Computed values

PBE0 predicts that half-Heusler SnIrMn has a lattice constant a of 6.168 Å. In experiments on it, a = 6.182 Å (diffraction).
HSE06 hybrid DFT predicts that Mn2BaSb2 in I4/mmm, tetragonal has a lattice constant a of 4.469 Å and a lattice constant c of 14.467 Å. Experiment gives Mn2BaSb2 (I4/mmm) a = 4.39, c = 14.28 Å (single crystal, 6 K, single-crystal neutron diffraction).
DFT-LDA predicts that Sn3Ce in Pm-3m, cubic has a lattice constant a of 4.601 Å. In experiments on Sn3Ce (Pm-3m), a = 4.72 Å (cubic).
r2SCAN meta-GGA gives CsIO3 in R3m, rhombohedral a lattice constant a of 6.632 Å and a lattice constant c of 8.122 Å. Experimentally, it has a = 6.605, c = 8.087 Å (296 K, diffraction).
MS2 gives CdDyCsSe3 in Cmcm, orthorhombic a lattice constant a of 4.246 Å, a lattice constant b of 16.136 Å and a lattice constant c of 11.044 Å. When CdDyCsSe3 (Cmcm) is measured, a = 4.242, b = 15.827, c = 11.083 Å (153 K, diffraction, on the paper's own axes).
optB86b-vdW gives CsVO3 in Pbcm a lattice constant a of 5.398 Å, a lattice constant b of 12.143 Å and a lattice constant c of 5.797 Å. Measurements on it find a = 5.393, b = 12.249, c = 5.786 Å (diffraction, on the paper's own axes).
BLYP predicts that Ba4Ge3S9Cl2 in P63, hexagonal has a lattice constant a of 10.272 Å and a lattice constant c of 12.437 Å. Experimentally, it has a = 9.82, c = 12.054 Å (hexagonal).
HSE06 hybrid DFT gives hexagonal WC a lattice constant a of 2.896 Å and a lattice constant c of 2.825 Å. Experiment gives WC (P-6m2) a = 2.91 Å (hP2).